Calculated properties

KUF6 (R-3, #148) by DFT-r2SCAN (remark: doubtful) => lowest optical phonon at the zone centre (negative if imaginary) 88.91 cm⁻¹
Al3Mo2Cu (P4/mmm, #123), (001) biaxial strain, ε = +1% by DFT-r2SCAN => strain normal to the (001) plane -0.641 %
C12H12N2Te2 (P-1), at 2 GPa by r2SCAN+D3(BJ) => longest distance from N to its first shell of neighbours 1.338 Å, change in volume -11.20 %
Ga2GeN (P6_3/mmc, #194) by MACE-MPA-0 (machine-learned potential) => energy of formation 0.1 eV/atom
In6N4PAs (P3m1, #156) by N12 => elastic constant C44 31.19 GPa, Poisson's ratio (Hill average) 0.324, Vickers hardness (empirical estimate) 5.562 GPa, longitudinal speed of sound in a polycrystal 4.730 km/s, transverse speed of sound in a polycrystal 2.412 km/s, elastic Debye temperature 303.7 K
NpN2 (Fm-3m, #225) by DFT-r2SCAN => volume 12 Å³/atom; vs observed: volume = 12.57 Å³/atom (298 K, diffraction)
Ti5Ta4Ir (P4/mmm) by MACE-MPA-0 (machine-learned potential) => energy of formation -0.1 eV/atom
ReMoP2 (P6_3/mmc, #194) by PET-OMat-S (machine-learned potential) => bulk modulus 230 GPa
beryllium diphosphide (BeP2) (P2_1/c, #14), (010) biaxial strain, ε = -0.5% by DFT-HSE06 => lattice constant a 8.133 Å, lattice constant b 6.871 Å, lattice constant c 7.014 Å, density 2.463 g/cm³, mean distance to the nearest neighbour 2.136 Å, shortest distance from Be to its first shell of neighbours 2.113 Å; vs observed: unstrained BeP2 (phase not stated): density = 2.49 g/cm³
Mn2CoGe (P4/mmm, #123) by rVV10 => density of states within about 0.2 eV of the Fermi level 0.783 states/eV per atom, mean Fermi velocity 2.154 10⁵ m/s, spin polarisation near the Fermi level -33.51 %, largest spin moment on one atom 2.237 μB, magnetocrystalline anisotropy (positive for an easy axis) 0.072 meV/atom, magnetocrystalline anisotropy per volume (positive for an easy axis) 0.938 MJ/m³
Ba2SrV2O8 (R-3m) by DFT-HSE06 => energy of formation -3.0 eV/atom
MoPtTe4 (P-6m2, #187) by rev-vdW-DF2 => volume 26 Å³/atom
Cu2Ga2SeTe3 (Fmm2) by PET-MAD-S 1.6 (machine-learned potential) => energy relative to the C2 order 4.899 meV/atom
Ni2Cu7 (Immm, #71) by DFT (LDA) (remark: doubtful: it includes the strain energy of another functional's geometry) => energy of formation 0.0 eV/atom
Ge3Bi2Se3Te3 (R3m, #160) by r2SCAN+rVV10 => energy of formation -0.2 eV/atom
ZrHf3Si3Ge (Pm, #6), in the unit cell of ZrTi3Si3Ge by DFT-PBEsol => computed band gap 0.0 eV